BEEF-vdW predicts that orthorhombic Ca1 K1 Nb2 O6 (Cmmm, no. 65) (+3% shear deformation between [010] and [001]) has a density of states within about 0.2 eV of the Fermi level of 0.189 states/eV per atom.
GW (G0W0@r2SCAN) gives Y4In3GaO12 (P-1) a computed smallest direct gap of 4.649 eV.
DFT-PBEsol gives trigonal Mn8 Nb1 Ni3 (P3m1, no. 156) a magnetic moment of 0.1 μB per atom.
DFT-PBEsol predicts that rhombohedral manganese metagermanate (R32, no. 155) (remark: not the ground state; without LO-TO splitting) has a highest zone-center phonon of 646 cm⁻¹.
vdW-DF-C09 gives RhCu7 (P2/m) a computed band gap of 0.0 eV.
DFT-r2SCAN gives monoclinic Al5 As2 P2 Sb1 (C2, no. 5) a longitudinal speed of sound in a polycrystal of 6.352 km/s, a transverse speed of sound in a polycrystal of 3.639 km/s and an elastic Debye temperature of 423.1 K.
AM05 predicts that trigonal Cs2 H6 Mn1 Na1 (P-3m1, no. 164) (biaxial ε∥ = +1.5%, (0001) plane) has a volume of 20 Å³ per atom.
AM05 predicts that Fe2O3 (Ia-3) has a density of states within about 0.4 eV of the Fermi level of 1.264 states/eV per atom, a spin polarisation near the Fermi level of -35.15 % and a largest spin moment on one atom of 3.648 μB. When it is measured, the ordered moment is 4.02 μB (for Fe, 10 K, neutron powder diffraction).
vdW-DF-C09 predicts that orthorhombic Li2 Sn1 Te3 (Imm2, no. 44) has an electron effective mass of 0.25 electron masses.
PET-OMat-S (machine-learned potential) gives hexagonal Al1 C2 In1 V4 (P-6m2, no. 187) a volume of 13 Å³ per atom.
DFT-r2SCAN predicts that trigonal Cl1 O6 Sr1 Tl1 (P312, no. 149) has a volume of 14 Å³ per atom.
DFT-PBEsol gives tetragonal Ni1 Sc3 Zn2 (P4/mmm, no. 123) a formation energy of -0.4 eV per atom.
DFT-r2SCAN gives monoclinic As3 N5 (C2/c, no. 15) (pressure: 20 GPa) an electron effective mass of 0.32 electron masses.
DFT-HSE06 gives monoclinic Ni6 Pd3 Pt1 (Cm, no. 8) (ordering with Cm symmetry, 41% of pairs unlike) a magnetic moment of 0.7 μB per atom.
DFT-HSE06 gives monoclinic Au1 Br2 Cl1 K2 Rb2 (P2/m, no. 10) (biaxial ε∥ = +3.6%, (001) plane) a volume of 41 Å³ per atom.
DFT (LDA) predicts that tetragonal Co1 Ni7 Si2 (I4/mmm, no. 139) (remark: not the ground state) has a largest spin moment on one atom of 1.743 μB.
DFT-PBEsol gives corundum-type vanadium(III) oxide (uniaxially strained by +3% along [11-20]) a density of states within about 0.2 eV of the Fermi level of 0.352 states/eV per atom, a spin polarisation near the Fermi level of 44.80 % and a largest spin moment on one atom of 1.017 μB. In experiments on unstrained V2O3 (R-3c), the ordered moment is 1.2 μB (for V).
LAK predicts that Ca3Hg3As2Sb (P-62m) (remark: doubtful: it includes the strain energy of another functional's geometry) has a formation energy of -0.4 eV per atom.
DFT-PBEsol predicts that rhombohedral In1 La1 S2 (R-3m, no. 166) has a shear modulus (Hill average) of 20.60 GPa, a Young's modulus (Hill average) of 53.41 GPa, an elastic constant C11 of 73.93 GPa, an elastic constant C12 of 25.92 GPa and an elastic constant C13 of 32.13 GPa.
evGW0@r2SCAN gives R-niobium(V) oxide a computed band gap of 3.8 eV. In experiments on Nb2O5 (phase not stated), the band gap is 3.4 eV (approximate).
DFT-HSE06 gives orthorhombic Al6 Co2 Ir1 Rh2 Ru1 (Pmm2, no. 25) (ordering with Pmm2 symmetry, 17% of pairs unlike) a computed band gap of 0.0 eV.
PET-OMAD-S (machine-learned potential) predicts that monoclinic Pb5 Se6 Zn1 (C2/m, no. 12) (uniaxially strained by +1% along [001]) has an energy relative to the unstrained cell of 0.352 meV/atom and a uniaxial stress, positive in tension of 0.415 GPa.
LAK gives tetragonal Hf1 Mo1 Si4 Ti4 (P4/m, no. 83) a density of states within about 0.2 eV of the Fermi level of 0.411 states/eV per atom.
DFT-r2SCAN gives monoclinic As1 In3 S3 (Cm, no. 8) (biaxial ε∥ = -2.25%, (010) plane) an energy relative to the unstrained cell of 6.232 meV/atom and a mean in-plane stress, positive in tension of -1.560 GPa.
DFT-HSE06 gives hexagonal strontium nickelate (P6_3/mmc, no. 194) (uniaxially strained by -3% along [1-100]) a computed smallest direct gap of 3.298 eV, a hole mass (harmonic mean over directions) of 2.197 m_e, an energy relative to the unstrained cell of 5.808 meV/atom and a uniaxial stress, positive in tension of -5.303 GPa.
MEAM (force field) predicts that B2 NiMn (Pm-3m) (+1% biaxial strain in the (001) plane, other dimensions held) has an energy relative to the unstrained cell of 1.996 meV/atom and a mean in-plane stress, positive in tension of 2.679 GPa.
BEEF-vdW predicts that monoclinic Co1 Fe1 Ni5 Pd4 (Cm, no. 8) has a density of states within about 0.4 eV of the Fermi level of 1.080 states/eV per atom, a spin polarisation near the Fermi level of -63.04 % and a largest spin moment on one atom of 2.917 μB.
DFT-HSE06 predicts that Co2In (P63/mmc) (remark: doubtful: the run may have ended in a false, metastable or unconverged electronic or spin state) has a volume of 16 Å³ per atom.
rSCAN predicts that tetragonal Fe1 Ni6 Sn1 (P4/mmm, no. 123) has a density of states within about 0.4 eV of the Fermi level of 0.612 states/eV per atom, a spin polarisation near the Fermi level of -37.43 % and a largest spin moment on one atom of 3.203 μB.
DFT-PBEsol predicts that LaMgPS (R-3m) has a density of 3.954 g/cm³, a mean distance to the nearest neighbour of 2.669 Å, a lattice constant a of 4.478 Å, a lattice constant c of 32.83 Å and a mean distance from the Mg site to its 4 nearest neighbours of 2.660 Å.
DFT-PBEsol predicts that orthorhombic Co5 Mo1 (Cmmm, no. 65) (biaxial ε∥ = +1.5%, (100) plane) has a magnetic moment of 0.7 μB per atom.
DFT-r2SCAN gives tetragonal Ba1 Cu2 P2 (I4/mmm, no. 139) a density of states within about 0.2 eV of the Fermi level of 0.491 states/eV per atom.